Within r2SCAN, TiCo₃O₈ (Immm) is found to have a maximum local magnetic moment of 0.63 μB, a saturation magnetization of 0.32 T, an abs((N_↑ − N_↓)/(N_↑ + N_↓)) at EF of 100 % and a ferromagnetic stabilization energy relative to the lowest competing magnetic order of 27 meV per magnetic atom.

ScCrB₂O₆ (R3̄) was studied in r2SCAN+U (remark: the magnetic order is undecided), where its maximum local magnetic moment equals 2.48 μB, its saturation magnetization equals 0.37 T and its ferromagnetic stabilization energy relative to the lowest competing magnetic order equals 0.0 meV per magnetic atom.

Within r2SCAN, LiAgV2Te3 (P63mc) is found to have a maximum local magnetic moment of 2.62 μB, a saturation magnetization of 0.00 T and a ferromagnetic stabilization energy relative to the lowest competing magnetic order of -91 meV per magnetic atom.

Within r2SCAN, TiCeN₂ (Pmmn) is found to have a maximum local magnetic moment of 0.52 μB, a saturation magnetization of 0.00 T, an abs((N_↑ − N_↓)/(N_↑ + N_↓)) at EF of 0.00 % and a ferromagnetic stabilization energy relative to the lowest competing magnetic order of -16 meV per magnetic atom.

Al₄FeMo₂B₂ (Pmmn) was studied in r2SCAN, where its maximum local magnetic moment equals 1.21 μB, its saturation magnetization equals 0.00 T, its abs((N_↑ − N_↓)/(N_↑ + N_↓)) at EF equals 0.00 % and its ferromagnetic stabilization energy relative to the lowest competing magnetic order equals -58 meV per magnetic atom.

MgLa₄ (I4/mmm) was studied in r2SCAN, where its maximum local magnetic moment equals 0.25 μB, its saturation magnetization equals 0.04 T, its abs((N_↑ − N_↓)/(N_↑ + N_↓)) at EF equals 14 % and its ferromagnetic stabilization energy relative to the lowest competing magnetic order equals 27 meV per magnetic atom.

Within r2SCAN, Nb₂AlGdO₆ (C2/m) (remark: the magnetic order is undecided) is found to have a maximum local magnetic moment of 6.86 μB, a saturation magnetization of 0.65 T and a ferromagnetic stabilization energy relative to the lowest competing magnetic order of 0.0 meV per magnetic atom.

Within r2SCAN, Sn₂Ru₇ReSc₆ (R3̄m) (remark: the magnetic order is undecided) is found to have a maximum local magnetic moment of 0.32 μB, a saturation magnetization of 0.03 T and an abs((N_↑ − N_↓)/(N_↑ + N_↓)) at EF of 13 %.

Within r2SCAN, VFeSb (F-43m) is found to have a maximum local magnetic moment of 1.81 μB, a saturation magnetization of 0.00 T and an abs((N_↑ − N_↓)/(N_↑ + N_↓)) at EF of 97 %.

KFeO₂ (potassium ferrite) (Pna2₁) was studied in r2SCAN+U, where its maximum local magnetic moment equals 3.68 μB, its saturation magnetization equals 0.00 T and its ferromagnetic stabilization energy relative to the lowest competing magnetic order equals -315 meV per magnetic atom. When KFeO2 (Pbca) is measured, the ordered moment is 3.91 μB (for Fe).

Au₇Pd₂V₆N₃ (P3̄m1) was studied in r2SCAN (remark: the magnetic order is undecided), where its maximum local magnetic moment equals 0.47 μB, its saturation magnetization equals 0.00 T and its abs((N_↑ − N_↓)/(N_↑ + N_↓)) at EF equals 0.00 %.

LiNiO₂ (lithium nickel oxide) (I4₁/amd) was studied in r2SCAN+U, where its maximum local magnetic moment equals 1.19 μB, its saturation magnetization equals 0.35 T and its abs((N_↑ − N_↓)/(N_↑ + N_↓)) at EF equals 100 %.

Within SCAN, Bi2Rh2O7 (Fd-3m) (remark: the magnetic order is undecided) is found to have a maximum local magnetic moment of 0.08 μB, a saturation magnetization of 0.04 T, an abs((N_↑ − N_↓)/(N_↑ + N_↓)) at EF of 12 % and a ferromagnetic stabilization energy relative to the lowest competing magnetic order of 2 meV per magnetic atom.

NiCuSe₂ (P3̄m1) was studied in r2SCAN, where its maximum local magnetic moment equals 1.02 μB, its saturation magnetization equals 0.19 T, its abs((N_↑ − N_↓)/(N_↑ + N_↓)) at EF equals 65 % and its ferromagnetic stabilization energy relative to the lowest competing magnetic order equals 38 meV per magnetic atom.

LiVS₂ (lithium vanadium disulfide) (P31m) was studied in r2SCAN (remark: the magnetic order is undecided), where its maximum local magnetic moment equals 1.75 μB, its saturation magnetization equals 0.37 T and its ferromagnetic stabilization energy relative to the lowest competing magnetic order equals 0.0 meV per magnetic atom.

Ni₄CuO₈ (Cm) was studied in r2SCAN+U (remark: the magnetic order is undecided), where its maximum local magnetic moment equals 1.61 μB, its saturation magnetization equals 0.09 T and its ferromagnetic stabilization energy relative to the lowest competing magnetic order equals -38 meV per magnetic atom.

Within r2SCAN, AcGe (Cmcm) is found to have a maximum local magnetic moment of 0.12 μB, a saturation magnetization of 0.00 T, an abs((N_↑ − N_↓)/(N_↑ + N_↓)) at EF of 0.00 % and a ferromagnetic stabilization energy relative to the lowest competing magnetic order of -32.2 meV per magnetic atom.

Within r2SCAN+U, CaCr2O4 (Fd-3m) is found to have a maximum local magnetic moment of 2.50 μB, a saturation magnetization of 0.85 T and a ferromagnetic stabilization energy relative to the lowest competing magnetic order of 2 meV per magnetic atom. When CaCr2O4 (Pnma) is measured, the ordered moment is 2.88 μB (for Cr, 1.5 K, neutron powder diffraction).

Within r2SCAN+rVV10, VS (vanadium monosulfide) (P6₃/mmc) is found to have a maximum local magnetic moment of 2.19 μB, a saturation magnetization of 0.00 T and a ferromagnetic stabilization energy relative to the lowest competing magnetic order of -364 meV per magnetic atom.

Within r2SCAN, Sn₆AlO₈ (F4̄3m) (remark: the magnetic order is undecided) is found to have a maximum local magnetic moment of 0.05 μB, a saturation magnetization of 0.04 T, an abs((N_↑ − N_↓)/(N_↑ + N_↓)) at EF of 59 % and a ferromagnetic stabilization energy relative to the lowest competing magnetic order of 1 meV per magnetic atom.

Within r2SCAN, Ir₃Fe₅ (Cmmm) is found to have a maximum local magnetic moment of 3.28 μB, a saturation magnetization of 2.04 T, an abs((N_↑ − N_↓)/(N_↑ + N_↓)) at EF of 37 % and a ferromagnetic stabilization energy relative to the lowest competing magnetic order of 115 meV per magnetic atom.

Within PBEsol, V₂NaTe₄ (C2/m) is found to have a maximum local magnetic moment of 0.51 μB, a saturation magnetization of 0.00 T and an abs((N_↑ − N_↓)/(N_↑ + N_↓)) at EF of 0.00 %.

GaMnRh₂ (Fm3̄m) was studied in r2SCAN, where its maximum local magnetic moment equals 3.86 μB, its saturation magnetization equals 0.00 T, its abs((N_↑ − N_↓)/(N_↑ + N_↓)) at EF equals 0.00 % and its ferromagnetic stabilization energy relative to the lowest competing magnetic order equals -31 meV per magnetic atom.

Within r2SCAN+U, Tl2V3O7 (C2/m) is found to have a maximum local magnetic moment of 0.71 μB, a saturation magnetization of 0.00 T and a ferromagnetic stabilization energy relative to the lowest competing magnetic order of -2 meV per magnetic atom.